First-principles data

MoTaS$_{4}$ [P$\bar{6}$m2], neutral hydrogen in an interstitial position (H$_{i}$), 24-atom supercell, referenced to the pure elements / DFT (LDA) (remark: doubtful: it includes the strain energy of another functional's geometry) / E$_{f}$: -0.2 eV
Al2B4PN5 [C222] / RPBE (remark: doubtful: it includes the strain energy of another functional's geometry) / mixing energy relative to AlB$_{2}$N$_{3}$ and AlB$_{2}$P$_{3}$ in the I$\bar{4}$m2 structure: 166.9 meV/atom
Li$_{6}$SbBi [R$\bar{3}$m], tin-on-bismuth substitution (Sn$_{Bi}$), in-plane biaxial strain of -0.5%, (0001) orientation (pseudocubic {111}), 1-in-4 substitution / DFT-PBEsol / lattice constant a: 4.621 Å / unit cell dimension c: 22.88 Å / average nearest-neighbor distance at the 8-coordinate dopant site: 2.825 Å / per-atom volume change ΔV/V$_{0}$: 0.182 %
Ta$_{2}$VB$_{6}$ [R$\bar{3}$m], neutral tantalum on the vanadium site (Ta$_{V}$), simulation box of 36 atoms / DFT-PBE / DOS within ~0.4 eV of E$_{F}$: 0.376 states/eV per atom
ZrRuP [P31m], neutral P vacancy (next to 6 Ru and 3 Zr), 27-atom cell / DFT-PBEsol / DOS within ~0.4 eV of E$_{F}$: 0.479 states/eV per atom
InGaAlAs$_{3}$ [P3m1] / DFT-HSE06 / calculated energy gap: 1.0 eV
tetragonal perovskite sodium tantalate / DFT (LDA) / mean atomic volume: 12 Å3/atom [experiment: NaTaO3 (Pnma): volume 11.74 Å³/atom (diffraction)]
Ge$_{3}$SiO$_{8}$ [P2/m], neutral germanium monovacancy (V$_{Ge}$) (site 2 of 2), 48-atom supercell, referenced to the pure elements / PET-OMat-S+D3(BJ) (machine-learned potential) / E$_{f}$: 11.6 eV
Ge$_{3}$Si [P$\bar{6}$m2], indium-on-germanium substitution (In$_{Ge}$) (site 2 of 3), x_In = 16.7% / DFT-PBEsol / calculated HOMO-LUMO energy gap ΔE$_{HL}$: 0.000 eV
Ti$_{5}$Nb$_{2}$N$_{7}$ [C2/m], neutral nitrogen monovacancy (V$_{N}$) (site 4 of 4), simulation box of 42 atoms / DFT-PBE / average nearest-neighbor outward relaxation at the defect site: 0.073 Å / maximum change in position of a host atom: 0.096 Å
MnAl12 [Im-3], (001) surface, 3.7 Å film / DFT-r2SCAN / DOS within ~0.2 eV of E$_{F}$: 0.466 states/eV per atom / spin polarization near the Fermi level: -30.94 % / largest atomic spin magnetic moment: 3.285 μ_B
Mg$_{5}$Cd [P$\bar{6}$2m] / DFT-PBE / calculated energy gap: 0.0 eV
orthorhombic TiNiSi [Pnma], (010) surface, 5.4 Å film / DFT (LDA) (remark: doubtful: it includes the strain energy of another functional's geometry) / surface formation energy: 3.1 J/m2
Co2Cu [P2/m], (001) surface, 18.2 Å film / DFT-PBEsol / calculated energy gap: 0.0 eV
PtNiGeSi [P2$_{1}$/m], (010) slab, 7.1 Å thick film / DFT-r2SCAN / electron work function: 4.8 eV
RhAsI [P3m1], selenium-on-arsenic substitution (Se$_{As}$), site fraction 1/9 / rev-vdW-DF2 / DOS within ~0.4 eV of E$_{F}$: 0.421 states/eV per atom
carbon (C) [R$\bar{3}$m], two-dimensional crystal, layer count 1 / LAK / electron work function: 4.2 eV [experiment: C (graphene): work function 4.52 eV (monolayer, undoped transferred graphene film)]
V2Cl3Br3, sheet / DFT-PBE (remark: doubtful) / electron work function: 5.8 eV
alpha-tin monosulfide [Pnma], gallium-on-tin substitution (Ga$_{Sn}$), x_Ga = 6.25% / DFT (LDA) (remark: doubtful) / total magnetization of the cell: 0.333 μ_B / largest atomic spin magnetic moment: 0.146 μ_B
ReSTe [F$\bar{4}$3m], (001) slab, 5.1 Å thick film / PET-MAD-S 1.6 (machine-learned potential) / surface formation energy: 0.6 J/m2
cubic barium stannate, nickel-on-tin substitution (Ni$_{Sn}$), site fraction 1/7 / DFT-PBEsol / calculated largest energy gap near the Fermi level: 0.654 eV / calculated HOMO-LUMO energy gap ΔE$_{HL}$: 0.654 eV [experiment: undoped BaSnO3 (cubic perovskite, Pm-3m): band gap 3.0 eV (indirect, approximate)]
zinc-blende gallium phosphide, (110) slab, 7.8 Å thick film / LAK / ionization potential (IP): 5.8 eV [experiment: ionisation energy 6.01 eV ((110) face)]
GeSiO4 [C2221], (110) surface, 5.0 Å film / WC / CBM depth below vacuum: 4.3 eV
Mo4S6SeTe [P3m1], neutral Se interstitial, 36-atom cell, from the pure elements / DFT (LDA) (remark: doubtful: it includes the strain energy of another functional's geometry) / E$_{f}$: 1.0 eV
SrCa$_{3}$O$_{4}$ [R$\bar{3}$m] / rigid-ion Morse (force field) / C$_{44}$: 79.56 GPa
GeSi2N4 [Pm] / DFT-PBEsol / lattice constant a: 7.739 Å / b-axis lattice constant: 2.967 Å / unit cell dimension c: 7.768 Å / mass density: 3.961 g/cm³ / mean NN distance: 1.749 Å / conventional unit cell angle β: 119.7 degrees
GeSb$_{2}$Se$_{4}$, neutral selenium monovacancy (V$_{Se}$) (site 2 of 4) in a sheet, 28-atom supercell, referenced to the pure elements / DFT-r2SCAN (remark: doubtful: it includes the strain energy of another functional's geometry) / E$_{f}$: 1.6 eV
In$_{2}$AlSb$_{2}$As [Imm2], (010) slab, 6.6 Å thick film / DFT-PBE / ionization potential (IP): 4.6 eV
cadmium titanate (CdTiO$_{3}$) [R32] / DFT-PBEsol / enthalpy of formation: -2.3 eV atom⁻¹ [experiment: CdTiO3 (hexagonal, R-3): formation enthalpy -1186.6 kJ/mol (298 K)]
Ga$_{3}$AlN$_{2}$P$_{2}$ [Cm], (010) slab, 3.5 Å thick film / HSE06@PBE / ionization potential (IP): 6.4 eV
Sc2OSSe [No. 186] / DFT-PBEsol / electron effective mass m*: 0.45 m_e
TiIrSi2 [P21/m], (001) surface, 18.1 Å film / DFT-PBEsol / electron work function: 4.9 eV